Calculated properties

compound  symmetry  system  lab value  method  remark  result
Mn-Co-Pt-Fe compound Mn$_{2}$CoPt$_{2}$Fe$_{3}$  Amm2, no. 38  -  -  PET-OMat-S (machine-learned potential)  -  G$_{Hill}$ 56.70 GPa; aggregate Young's modulus Y (VRH) 151.5 GPa; ν$_{VRH}$ 0.336; longitudinal wave speed c$_{L}$ in a polycrystal 4.504 km s⁻¹; transverse elastic wave velocity in the polycrystal 2.239 km s⁻¹; Debye temperature Θ$_{D}$ from the average sound velocity 315.5 K
La$_{2}$Zr$_{2}$O$_{7}$ (lanthanum zirconium oxide)  C2/m, no. 12  -  La2Zr2O7 (Fd-3m): Young's modulus = 236.2 GPa (polycrystal, 95.5% dense, pulse-echo), Poisson's ratio = 0.28, longitudinal speed of sound = 6.371 km/s (polycrystal, 98.75% dense, ultrasonic reflection), transverse speed of sound = 3.72 km/s (polycrystal, 98.75% dense, ultrasonic reflection); La2Zr2O7 (pyrochlore, Fd-3m): shear modulus = 94.2 GPa (ceramic, 298 K, fully dense value, ultrasonic pulse-echo)  PBEsol  -  G$_{Hill}$ 22.62 GPa; aggregate Young's modulus Y (VRH) 63.06 GPa; ν$_{VRH}$ 0.394; longitudinal wave speed c$_{L}$ in a polycrystal 5.173 km s⁻¹; transverse elastic wave velocity in the polycrystal 2.165 km s⁻¹
CaMgCu$_{2}$P$_{2}$ (calcium magnesium copper phosphide)  P$\bar{3}$m1, no. 164  -  -  MACE-MPA-0 (machine-learned potential)  -  G$_{Hill}$ 33.86 GPa; aggregate Young's modulus Y (VRH) 88.12 GPa; stiffness matrix element C11 166.0 GPa; stiffness matrix element C12 68.79 GPa; stiffness matrix element C13 41.61 GPa; stiffness matrix element C33 82.20 GPa
Co2NiAgAl4  Pmm2  -  -  MACE-MPA-0 (machine-learned potential)  -  G$_{Hill}$ 52.98 GPa; aggregate Young's modulus Y (VRH) 142.8 GPa; ν$_{VRH}$ 0.348; longitudinal wave speed c$_{L}$ in a polycrystal 5.980 km s⁻¹; transverse elastic wave velocity in the polycrystal 2.891 km s⁻¹; Debye temperature Θ$_{D}$ from the average sound velocity 413.0 K
PtNi4Al5  P4/m  -  PtNi4Al5 (alloy, Pm-3m): Young's modulus = 184 GPa (scanning acoustic microscopy and depth-sensing indentation)  SevenNet-l3i5 (machine-learned potential)  -  G$_{Hill}$ 32.21 GPa; aggregate Young's modulus Y (VRH) 90.57 GPa; stiffness matrix element C11 211.8 GPa; stiffness matrix element C12 117.6 GPa; stiffness matrix element C13 153.7 GPa; stiffness matrix element C33 171.2 GPa
LaZrCo$_{2}$Ge$_{2}$ (lanthanum zirconium cobalt germanide)  P$\bar{3}$m1, no. 164  -  -  MACE-MPA-0 (machine-learned potential)  -  G$_{Hill}$ 59.36 GPa; aggregate Young's modulus Y (VRH) 149.8 GPa; stiffness matrix element C11 214.8 GPa; stiffness matrix element C12 82.54 GPa; stiffness matrix element C13 48.63 GPa; stiffness matrix element C33 169.7 GPa
Zr3NO  R-3  -  -  MACE-MPA-0 (machine-learned potential)  -  G$_{Hill}$ 84.80 GPa; aggregate Young's modulus Y (VRH) 221.2 GPa; stiffness matrix element C11 304.9 GPa; stiffness matrix element C12 126.3 GPa; stiffness matrix element C13 135.3 GPa; stiffness matrix element C33 290.9 GPa
Pd4Cu5  C2/m  -  -  PET-MAD-S 1.6 (machine-learned potential)  -  G$_{Hill}$ 52.08 GPa; aggregate Young's modulus Y (VRH) 139.8 GPa; ν$_{VRH}$ 0.342; longitudinal wave speed c$_{L}$ in a polycrystal 4.564 km s⁻¹; transverse elastic wave velocity in the polycrystal 2.234 km s⁻¹; Debye temperature Θ$_{D}$ from the average sound velocity 316.5 K
Nb-Mn-Ru compound Nb$_{4}$MnRu  Pmma, no. 51  -  -  MACE-MPA-0 (machine-learned potential)  -  G$_{Hill}$ 65.02 GPa; aggregate Young's modulus Y (VRH) 177.3 GPa; highest Γ-point phonon frequency of the simulation cell 261.4 cm^-1; relative energy vs. Pmmn ordering 8.370 meV per atom; ν$_{VRH}$ 0.363; longitudinal wave speed c$_{L}$ in a polycrystal 5.802 km s⁻¹
L10 MnAl  -  -  -  HSE06  doubtful  G$_{Hill}$ 64.68 GPa; aggregate Young's modulus Y (VRH) 148.8 GPa; stiffness matrix element C11 169.6 GPa; stiffness matrix element C12 6.04 GPa; stiffness matrix element C13 49.81 GPa; stiffness matrix element C33 93.44 GPa
MgSb$_{2}$O$_{6}$  P$\bar{3}$1m, no. 162  -  -  r²SCAN  -  G$_{Hill}$ 71.70 GPa; aggregate Young's modulus Y (VRH) 182.1 GPa; stiffness matrix element C11 308.8 GPa; stiffness matrix element C12 133.6 GPa; stiffness matrix element C13 62.49 GPa
Hg$_{2}$Zn$_{4}$SeTe$_{5}$  P3m1, no. 156  -  -  PBEsol  -  G$_{Hill}$ 19.27 GPa; aggregate Young's modulus Y (VRH) 50.99 GPa; stiffness matrix element C11 75.56 GPa; stiffness matrix element C12 33.86 GPa; stiffness matrix element C13 31.10 GPa; stiffness matrix element C33 89.00 GPa
Ni-Zn-Bi compound Ni$_{9}$ZnBi$_{2}$  P4/mmm, no. 123  with the lattice vectors of Ni$_{9}$ZnSb$_{2}$  -  SevenNet-0 (machine-learned potential)  -  G$_{Hill}$ 65.12 GPa; aggregate Young's modulus Y (VRH) 175.5 GPa; stiffness matrix element C11 265.8 GPa; stiffness matrix element C12 157.8 GPa; stiffness matrix element C13 156.7 GPa; stiffness matrix element C33 255.0 GPa
HfZr3Co4Pd4In4  P-43m  -  -  MACE-MPA-0 (machine-learned potential)  -  G$_{Hill}$ 31.23 GPa; aggregate Young's modulus Y (VRH) 86.79 GPa; stiffness matrix element C11 144.3 GPa; stiffness matrix element C12 124.5 GPa; stiffness matrix element C44 63.90 GPa; ν$_{VRH}$ 0.390
Nb-Cu compound Nb$_{3}$Cu  P4/nmm, no. 129  -  -  PET-OMat-S (machine-learned potential)  -  G$_{Hill}$ 24.53 GPa; aggregate Young's modulus Y (VRH) 70.04 GPa; stiffness matrix element C11 208.5 GPa; stiffness matrix element C12 144.4 GPa; stiffness matrix element C13 123.8 GPa; stiffness matrix element C33 249.5 GPa
Mg-Y-Au compound MgYAu$_{2}$  P4/mmm, no. 123  -  -  PET-OMAD-S (machine-learned potential)  -  G$_{Hill}$ 30.75 GPa; aggregate Young's modulus Y (VRH) 82.04 GPa; total-energy difference E − E_P63/mmc 65.70 meV per atom; ν$_{VRH}$ 0.334; longitudinal wave speed c$_{L}$ in a polycrystal 3.411 km s⁻¹; transverse elastic wave velocity in the polycrystal 1.703 km s⁻¹
Cs3RbK2As2  P3m1  -  -  PET-MAD-S 1.6 (machine-learned potential)  -  G$_{Hill}$ 5.78 GPa; aggregate Young's modulus Y (VRH) 14.95 GPa; stiffness matrix element C11 19.44 GPa; stiffness matrix element C12 9.92 GPa; stiffness matrix element C13 7.14 GPa; stiffness matrix element C33 21.37 GPa
Sc$_{4}$AsSe$_{4}$  C2/m, no. 12  -  -  PET-OMAD-S (machine-learned potential)  -  G$_{Hill}$ 38.01 GPa; aggregate Young's modulus Y (VRH) 93.66 GPa; ν$_{VRH}$ 0.232; longitudinal wave speed c$_{L}$ in a polycrystal 4.733 km s⁻¹; transverse elastic wave velocity in the polycrystal 2.796 km s⁻¹; Debye temperature Θ$_{D}$ from the average sound velocity 330.9 K
BeHg$_{2}$Zn$_{2}$Se$_{5}$ (beryllium mercury zinc selenide)  R3m, no. 160  -  -  PET-OMat-S (machine-learned potential)  -  G$_{Hill}$ 20.12 GPa; aggregate Young's modulus Y (VRH) 53.33 GPa; stiffness matrix element C11 72.93 GPa; stiffness matrix element C12 37.71 GPa; stiffness matrix element C13 34.06 GPa; stiffness matrix element C33 106.1 GPa
Mo2Ga2C  P63/mmc  -  -  SevenNet-l3i5 (machine-learned potential)  -  G$_{Hill}$ 33.03 GPa; aggregate Young's modulus Y (VRH) 92.23 GPa; stiffness matrix element C11 204.5 GPa; stiffness matrix element C12 110.8 GPa; stiffness matrix element C13 113.5 GPa; stiffness matrix element C33 256.1 GPa
Ca$_{2}$SO  Pmma, no. 51  -  -  MACE-MPA-0 (machine-learned potential)  -  G$_{Hill}$ 31.18 GPa; aggregate Young's modulus Y (VRH) 80.18 GPa; ν$_{VRH}$ 0.286; longitudinal wave speed c$_{L}$ in a polycrystal 6.025 km s⁻¹; transverse elastic wave velocity in the polycrystal 3.300 km s⁻¹; Debye temperature Θ$_{D}$ from the average sound velocity 413.5 K
CaPdP (calcium palladium phosphide)  P6$_{3}$/mmc, no. 194  with the lattice vectors of SrPdP  -  MACE-MPA-0 (machine-learned potential)  -  G$_{Hill}$ 20.29 GPa; aggregate Young's modulus Y (VRH) 53.50 GPa; stiffness matrix element C11 104.3 GPa; stiffness matrix element C12 60.36 GPa; stiffness matrix element C13 21.17 GPa; stiffness matrix element C33 61.15 GPa
anticotunnite Li$_{2}$S  -  -  -  PET-OMat-S (machine-learned potential)  -  G$_{Hill}$ 18.36 GPa; aggregate Young's modulus Y (VRH) 47.74 GPa; total-energy difference E − E_Fm$\bar{3}$m 54.20 meV per atom; ν$_{VRH}$ 0.300; longitudinal wave speed c$_{L}$ in a polycrystal 6.040 km s⁻¹; transverse elastic wave velocity in the polycrystal 3.229 km s⁻¹
La$_{2}$Y$_{2}$In$_{2}$O (lanthanum yttrium indium oxide)  I4/mmm, no. 139  -  -  SevenNet-l3i5 (machine-learned potential)  -  G$_{Hill}$ 17.55 GPa; aggregate Young's modulus Y (VRH) 48.21 GPa; stiffness matrix element C11 91.35 GPa; stiffness matrix element C12 53.71 GPa; stiffness matrix element C13 48.39 GPa; stiffness matrix element C33 89.85 GPa